Computed values

## L12 Ni₃Ti in Pm3̄m
PBEsol results
volume per atom: 11 Å^3/atom
lab value: Ni3Ti (P63/mmc): volume 11.67 Å³/atom (diffraction)

## CrRu5 in Amm2
PBEsol results
volume per atom: 13 Å^3/atom

## calcium cobalt manganese oxide Ca₃CoMnO₆ in R3̄c
r²SCAN results
volume per atom: 11 Å^3/atom
lab value: volume 11.58 Å³/atom (diffraction)

## cesium barium iodide Cs₂BaI₄ in C2/m
PBEsol results
volume per atom: 50 Å^3/atom

## CoPd3Se6 in R-3
r2SCAN+rVV10 results
volume per atom: 19 Å^3/atom

## Al₄Ir₈WMo₂Nb in I4/mmm
PET-MAD-S 1.6 (machine-learned potential) results
volume per atom: 14 Å^3/atom

## magnesium mercury selenide MgHgSe₂ in Pmn2₁
PBEsol results
volume per atom: 28 Å^3/atom

## LaYPt4Ni6 in Immm
PET-OMat-S (machine-learned potential) results
volume per atom: 16 Å^3/atom